compound	space group	case	experiment	theory	result
cubic BaCaO6RaS	No. 216	-	-	HSE06	theoretical smallest direct gap 4.849 eV
monoclinic InLuNb2O8	No. 8	-	-	LDA	theoretical smallest direct gap 3.798 eV
monoclinic BiLaNa2S4	No. 10	-	-	r2SCAN	theoretical smallest direct gap 2.519 eV
alpha-PtO2	P-3m1	-	-	DD-PBE0	theoretical smallest direct gap 3.402 eV
hexagonal HIOSr	No. 186	-	-	HSE06	theoretical smallest direct gap 4.634 eV
monoclinic GeSi4Sn	No. 8	-	-	PBEsol	theoretical smallest direct gap 0.558 eV
monoclinic Ag2Ba2S5SeY2	No. 8	in the unit cell of Ba2La2Ag2SeS5	-	DD-RSH-CAM	theoretical smallest direct gap 2.751 eV
wurtzite ZnSe	P63mc	+1% uniaxial strain along [1-100]	unstrained ZnSe (wurtzite, P63mc): band gap = 2.8 eV (0 K, direct)	PBEsol	theoretical smallest direct gap 1.250 eV
monoclinic GeNa2S3SeZn	No. 8	in the unit cell of Na2ZnSnSeS3	-	B1WC	theoretical smallest direct gap 2.218 eV
orthorhombic Al2As5B2Ga	No. 44	-	-	HSE06	theoretical smallest direct gap 1.108 eV
rhombohedral F3Li3MoO3	No. 146	-	-	mTASK	theoretical smallest direct gap 5.347 eV
orthorhombic Be2Cd2S3Se	No. 38	-	-	HSE06	theoretical smallest direct gap 2.516 eV
calcium ferrite-type strontium indate	-	ε_biax = -2% in the (010) plane	unstrained SrIn2O4 (tunnel structure, Pnma): band gap = 3.6 eV	M05	theoretical smallest direct gap 4.579 eV
SrO2	Immm	at 7.5 GPa	-	WC	theoretical smallest direct gap 2.376 eV
rhombohedral CsLaTe2	No. 160	uniaxial ε_[11-20] = +2.4%, ε_⊥ = 0	-	DSH	theoretical smallest direct gap 3.413 eV
WMo3Te8	Imm2	+3% biaxial strain in the (010) plane	-	evGW@r2SCAN	theoretical smallest direct gap 1.160 eV
trigonal Al4As3P	No. 156	in the unit cell of Ga4PAs3	-	r2SCAN	theoretical smallest direct gap 2.375 eV
CsK2Rb2F5	C2/m	-	-	LDA	theoretical smallest direct gap 5.488 eV
trigonal Cl6Mo	No. 162	0.5 GPa	-	rVV10	theoretical smallest direct gap 0.834 eV
hexagonal AuO2Sc	No. 194	ε_biax = -0.5% in the (0001) plane	-	LAK	theoretical smallest direct gap 2.493 eV
BaCu2P4	Fddd	on the lattice of BaAu2P4	-	HSE06	theoretical smallest direct gap 0.885 eV
rhombohedral FGaSe	No. 160	6 GPa	-	HSE06+D3	theoretical smallest direct gap 3.882 eV
CaMg2Ga2N4	Cm	-	-	evGW@r2SCAN	theoretical smallest direct gap 3.237 eV
monoclinic B3Ca5FO9	No. 8	under uniaxial strain of -1.5% in the [010] direction	-	DD-r2SCANH	theoretical smallest direct gap 8.068 eV
rhombohedral AlInS3	No. 161	under uniaxial strain of -3% in the [0001] direction	-	optB88-vdW	theoretical smallest direct gap 1.763 eV
trigonal CdCsF6Sc	No. 149	-	-	HSE06	theoretical smallest direct gap 7.303 eV; G_Hill 10.13 GPa; VRH Young's modulus 26.94 GPa; elastic tensor component C11 57.97 GPa; elastic tensor component C12 35.17 GPa; elastic tensor component C13 14.81 GPa
tetragonal BaN2Zr	No. 129	-	smallest direct gap = 1.99 eV (298 K, diffuse reflectance)	DSH	theoretical smallest direct gap 2.359 eV
cubic aluminum niobate	No. 216	in the unit cell of AlVO4	-	B3PW91	theoretical smallest direct gap 7.330 eV
orthorhombic AgHS	No. 39	ε_biax = -1.5% in the (100) plane	-	SCAN	theoretical smallest direct gap 2.708 eV
tetragonal Cu2O2Sr	No. 141	under uniaxial strain of +1% in the [001] direction	unstrained Cu2O2Sr (tetragonal, I41/amd): optical gap = 3.3 eV (direct, approximate)	HSE03	theoretical smallest direct gap 2.962 eV
rhombohedral Al2AsSb	No. 160	under uniaxial strain of +1% in the [0001] direction	-	MVS	theoretical smallest direct gap 1.607 eV
rhombohedral zinc oxide	No. 160	under uniaxial strain of +3% in the [0001] direction	unstrained ZnO (wurtzite, P63mc): band gap = 3.2 eV	HSE06	theoretical smallest direct gap 2.365 eV